At the r2SCAN+U+rVV10 level, Co3O4 (C2/m) shows a formation energy of -1.05 eV/atom. As measured, Co3O4 (cubic, Fd-3m) has a formation enthalpy of -892 kJ/mol. At the r²SCAN level, Pt3Ga2GeSi3(101) (Pmmn) shows a surface energy of 0.96 J/m2. At the r²SCAN level, TaIr4Ge (Cm) shows a shear modulus of 126 GPa and a Young's modulus of 330 GPa. According to r2SCAN+rVV10, strontium arsenate(0001) (R-3m) (remark: about 2.1 eV more on a face of like energy) has a semilocal ionisation energy of 4.94 eV and a semilocal electron affinity of -0.11 eV. According to r2SCAN+U+rVV10, Co4Mn9O26 (C2/c) has a volume of 10.7 Å³/atom. At the r²SCAN level, Sr2Cu2Ga(310) (Immm) shows a work function of 3.00 eV. According to HSEsol, calcite-type scandium borate has a volume of 9.8 Å³/atom. Experimentally, it has a volume of 9.93 Å³/atom (diffraction). According to GGA-PBEsol, Zr24AsO47 (P1) has a net magnetic moment of 0.00 μB/atom. According to r2SCAN+rVV10, the (102) surface of MgGa2SiAs4 (I-42m) has an ionization energy of 5.32 eV. According to r2SCAN+rVV10, Ba4SiTe2 (I-42d) has a volume of 39.2 Å³/atom. According to r2SCAN+rVV10, MgBeI4(100) (I222) has a surface energy of 0.09 J/m2. At the r²SCAN level, Th7Co4Si9 (P-6) shows a formation energy of -0.60 eV/atom.